Compound  Space group  Theory  Calculated band gap [eV]  experiment
CuGa4As3S2  #119  r²SCAN  0.45  -
Rb2HfSI4  #123  HSE  2.85  -
NaSc4As2Te3  #194  r²SCAN  0.00  -
SrMg5Zn12N12  #162  HSEsol  1.46  -
Ti8TaSi15O47N  #1  r2SCANh  4.29  -
ZnAlP3  #34  HSE  1.87  -
AgC4N3  #46  DD-r2SCANH with spin-orbit coupling  6.01  -
Co4Pt5  I4/mmm  r²SCAN  0.00  -
Rb2CdO2  P21/c  HSE  2.44  -
CsLiMoO4  #216  HSE  5.99  optical gap 4.2 eV (single crystal, optical absorption edge)
Li3CuO2  #72  HSE  3.14  -
MoPt3  #12  r²SCAN  0.00  -